DFT results

[PET-MAD-S 1.6 (machine-learned potential)] Ti₃NiS₆ [R3̄], (0001) plane strained biaxially by +1.6%, remaining dimensions unchanged: elastic strain energy = 5.288 meV per atom, mean in-plane stress σ_∥ (positive = tensile) = 3.018 GPa
[DFT (r2SCAN)] Ge₂SnSiO₈ [Pmmm], ε_[001] = +1%, uniaxial: average electron effective mass = 0.28 m₀
[DD-PBE0] C₄H₂N₁₀O₇ [Pc]: computed band gap = 4.48 eV
[DFT (LDA)] L10 MnGa [P4/mmm], uniaxial strain ∥ [110]: +3%, transverse dimensions constant (remark: not the ground state): computed band gap = 0.00 eV
[HSE06+D3] C₂H₆Cl₅SeTa [Cmc2₁], +2% (001) biaxial strain: a-axis lattice constant = 8.332 angstrom, unit-cell edge length b = 12.34 angstrom, length of lattice vector c = 10.77 angstrom, D_calc = 2.802 g/cm³, average nearest-neighbor distance = 1.633 angstrom, minimum first-shell coordination distance d_min of Cl = 2.289 angstrom
[hybrid DFT (HSE06)] VZr3S7Se [P3m1]: computed band gap = 0.23 eV
[DFT (r2SCAN)] SiO₂ (silicon dioxide) [I4₁/amd], ε_[100] = +1%, uniaxial: lowest ω_opt(Γ) (< 0 if imaginary) = -31.26 cm^-1, mean electronic dielectric constant ε_∞ = 1.819, n_∞ (orientational average) = 1.349 [expt.: unstrained SiO2 (amorphous): electronic permittivity 2.25, refractive index 1.46 (infrared)]
[DFT (LDA)] AlInTe3 [R3m]: volume = 30.0 Å^3/atom
[PET-OMat-S (machine-learned potential)] Ti₃Pd₅ [P4/mmm], at 10 gigapascals: volume = 14.8 Å^3/atom
[hybrid DFT (HSE06)] MgPb₃SnTe₅ [R3m], ordered R3m structure with 21% unlike-atom pairs: computed band gap = 0.81 eV
[vdW-DF3-opt1] R-niobia: volume = 14.0 Å^3/atom [expt.: volume 14.64 Å³/atom (diffraction)]
[DFT (r2SCAN)] Cd₂SnGeAs₄ [Fmm2]: electronic DOS in a window of about ±0.4 eV centered on the Fermi energy = 0.128 states/eV per atom